Simulation summary

TiNiSi (P4/nmm), on the lattice of ZrNiSi by DFT-HSE06 => calculated energy band gap 0.00 eV
AlInGaBAs4 (Pm, No. 6), external pressure of 3 GPa by DFT-PBEsol => calculated energy band gap 0.26 eV
ordered Mg0.5Hg0.5O (R-3m, No. 166), uniaxial [0001] strain of +2.4% by vdW-DF-C09 => calculated energy band gap 1.37 eV
AuInSn2 (P4/mmm) by DFT-PBEsol => calculated energy band gap 0.00 eV
LuAg2Al (Fm-3m) by DFT-HSE06 => calculated energy band gap 0.00 eV
Na2SeO4 (I-42m, No. 121) by DFT-PBEsol => calculated energy band gap 3.86 eV
HfTaB4 (P6/mmm), on the lattice of HfZrB4 by AM05 => calculated energy band gap 0.00 eV
Ca2Co3Au (R-3m, No. 166), (10-10) in-plane biaxial strain of +2%, no out-of-plane cell relaxation by HISS => calculated energy band gap 0.00 eV
Al2SSe2 (Cc, No. 9), +2% isotropic strain within the (010) plane by DFT-PBEsol => calculated energy band gap 2.43 eV
Al3PAs2 (I-4m2, No. 119), +1.6% isotropic strain within the (110) plane by DFT (LDA) => calculated energy band gap 1.14 eV
Mg2ZnO3 (P3m1, No. 156), external pressure of 6 GPa by DFT-HSE06 => calculated energy band gap 3.76 eV
Mg2ScGe (P4/mmm, No. 123) by DFT-HSE06 => calculated energy band gap 0.00 eV
VPdAl2 (P4/mmm, No. 123) by DFT-PBEsol => calculated energy band gap 0.00 eV
tetragonal Pt2Si by DFT-HSE06 => calculated energy band gap 0.00 eV
KRhTe2 (P-3m1, No. 164) by DFT-PBEsol => calculated energy band gap 0.45 eV
ordered In0.6Al0.4P (I-4m2, No. 119), +1% isotropic strain within the (001) plane by HISS => calculated energy band gap 2.36 eV; vs expt.: In0.6Al0.4P (alloy, P63mc): band gap = 2.23 eV (nanostructure, 300 K, photoluminescence)